crystal & space group & system & functional & remark & result & expt. \\
\hline
AgAlOSe & R3m & - & GGA-PBE & doubtful & unit-cell parameter c 30.56 Å & - \\
TiO2(B) & C2/m & - & r²SCAN & - & computed E_g^dir 3.392 eV & TiO2 (anatase, I41/amd): smallest direct gap = 3.5 eV \\
ordered W₀.₇₅Mo₀.₂₅O₃ & I4mm & (001) plane strained biaxially by -3%, remaining dimensions unchanged & GGA-PBEsol & - & strain energy 43.64 meV per atom; average of the two in-plane principal stresses (tension taken as positive) -16.86 GPa & - \\
NbVO5 & Cm & - & r²SCAN & - & unit-cell parameter a 12.31 Å; b-axis length 3.704 Å; unit-cell parameter c 4.012 Å; density 4.064 g/cm³; mean NN distance 1.767 Å; lattice angle β of the conventional cell 90.79 degrees & - \\
rutile-type CaBr₂ & - & ε_[110] = +1%, uniaxial & GGA-PBE & - & V/N 35 Å³/atom & unstrained CaBr2 (Pnnm): volume = 32.74 Å³/atom (diffraction) \\
rubidium lithium magnesium fluoride (RbLiMgF₄) & P4/mmm & at p = 4 GPa & SevenNet-l3i5+D3(BJ) (machine-learned potential) & - & V/N 14 Å³/atom & - \\
MoSTe & - & freestanding sheet & HSE06@PBE & - & computed E_g^dir 1.974 eV & - \\
ordered Mg₀.₅Zn₀.₅O & P3m1 & -1.5% (0001) biaxial strain & GGA-PBE & - & computed band gap 1.5 eV & Mg0.5Zn0.5O (alloy): band gap = 4.5 eV (film) \\
TeO2 & P43212 & -1.6% biaxial strain in the (001) plane & GGA-PBE & - & lowest ω_opt(Γ) (< 0 if imaginary) 56.03 cm-1; orientationally averaged electronic relative permittivity ε_r,∞ 5.695; long-wavelength index of refraction (isotropic average) 2.386; Δn (n_e − n_o) 0.167 & unstrained TeO2 (P41212): refractive index = 2.37 (single crystal); unstrained TeO2 (alpha, tetragonal paratellurite, P41212): electronic permittivity = 5.38 (single crystal, along c, 300 K, FT-IR reflectance); unstrained TeO2 (paratellurite, P41212): size of the birefringence = 0.16 (single crystal, at 589 nm) \\
Fe₄CSi₃ & R3 & - & MACE-MPA-0 (machine-learned potential) & without LO-TO splitting & highest phonon wavenumber at q = 0 (without LO–TO splitting) 495 cm-1 & - \\
Zn-Ti-Ir compound ZnTiIr₂ & Fm3̄m & - & PET-OMAD-S (machine-learned potential) & - & V/N 14 Å³/atom & - \\
Fe5Co6Pt2Ni & P4mm & - & EAM (force field) & - & V/N 11 Å³/atom & - \\
cobalt nickel silicide (CoNi₂Si₆) & P3̄m1 & (0001) plane strained biaxially by -4.5%, remaining dimensions unchanged & PET-OMat-S (machine-learned potential) & - & strain energy 66.66 meV per atom; average of the two in-plane principal stresses (tension taken as positive) -20.31 GPa & - \\
tantalum zirconium titanium oxide (TaZr₂TiO₈) & C2/m & - & MACE-MPA-0 (machine-learned potential) & - & formation energy -3.2 eV per atom & - \\
Sn₂GeS₃ & P3̄m1 & - & GGA-PBE & - & formation energy -0.3 eV per atom & - \\
lanthanum titanium tantalum oxide (LaTi₂TaO₈) & I4̄m2 & - & MACE-MPA-0 (machine-learned potential) & - & shear modulus (VRH average) 25.18 GPa; aggregate Young's modulus Y (VRH) 72.04 GPa; C11 290.1 GPa; C12 65.00 GPa; C13 124.1 GPa; C33 384.3 GPa & - \\
titanium cadmium carbide (Ti₂CdC₂) & P4mm & at p = 10 GPa & GGA-PBEsol & - & electronic density of states near the Fermi level (within about 0.2 eV) 0.338 states/eV per atom & - \\
ordered CdSe₀.₅Te₀.₅ & R3m & - & bond-order (force field) & - & V/N 31 Å³/atom & - \\
fcc Ni & - & - & PW91 & - & electronic density of states near the Fermi level (within about 0.2 eV) 1.616 states/eV per atom; average Fermi velocity 2.895 10⁵ m/s; spin polarization near the Fermi level -78.98 %; maximum local spin moment 0.633 μB & ordered moment = 0.62 μB (for Ni, neutron scattering) \\
In₂AlP₂Sb & Imm2 & -3% (001) biaxial strain & GGA-PBEsol & - & computed E_g^dir 0.294 eV & - \\
potassium palladium chloride (K₂PdCl₄) & P4/mmm & (001) plane strained biaxially by +1.5%, remaining dimensions unchanged & rev-vdW-DF2 & - & computed E_g^dir 1.273 eV & unstrained K2PdCl4 (P4/mmm): optical gap = 1.83 eV (single crystal, 8 K, optical absorption) \\
GeSn₂N₄ & P2₁/m & shear strain of +1.8% between the [100] and [010] directions & GGA-PBEsol & - & mean NN distance 1.923 Å; smallest first-neighbour distance of nitrogen 1.833 Å; d_max from N to its first coordination shell 2.061 Å & - \\
ordered Sn₀.₅Ge₀.₅O₂ & I4̄m2 & +2.4% strain along [001], no Poisson relaxation & PET-OMAD-S (machine-learned potential) & - & lowest ω_opt(Γ) (< 0 if imaginary) 139.8 cm-1 & - \\
Cd₃MgS₂Se₂ & Cmm2 & - & GGA-PBEsol & - & B_0 55 GPa & - \\
Ni-Au-Sn compound NiAuSn₈ & C222 & - & PET-OMat-S (machine-learned potential) & - & V/N 25 Å³/atom & - \\
barium calcium tungsten sulfide (Ba₂CaWS₆) & I4/m & +1% (100) biaxial strain & rSCAN & doubtful & m_e* 0.44 m_0 & - \\
4H-Ag & P63/mmc & - & PBE+D3(BJ) & - & electronic density of states near the Fermi level (within about 0.2 eV) 0.277 states/eV per atom; average Fermi velocity 13.60 10⁵ m/s & - \\
tin oxide (SnO₂) & I4₁/amd & in the TiO₂ lattice & GGA-PBE & - & lowest ω_opt(Γ) (< 0 if imaginary) 85.63 cm-1; orientationally averaged electronic relative permittivity ε_r,∞ 3.568; long-wavelength index of refraction (isotropic average) 1.889; Δn (n_e − n_o) 0.031 & unstrained SnO2 (cassiterite (rutile), P42/mnm): size of the birefringence = 0.097 (at 589 nm); unstrained SnO2 (cassiterite, P42/mnm): refractive index = 1.9968 (at 589 nm, anisotropic crystal); unstrained SnO2 (rutile, P42/mnm): electronic permittivity = 3.9 \\
YNbO4 & Cmmm & at 2.5 GPa & GW (G0W0 from PBE) & - & computed E_g^dir 3.686 eV & YNbO4 (C2/c) at ambient pressure: band gap = 4.1 eV \\
copper zinc oxide (CuZn₂O₃) & P3m1 & - & SevenNet-0 (machine-learned potential) & - & B_0 128 GPa & - \\
RuO2 & Fm-3m & - & GGA-PBEsol & - & computed band gap 0.6 eV & RuO2 (P42/mnm): band gap = 0 eV (a metal, no gap) \\
Cu2SeTe & P-6m2 & - & GGA-PBEsol & - & formation energy 0.0 eV per atom & - \\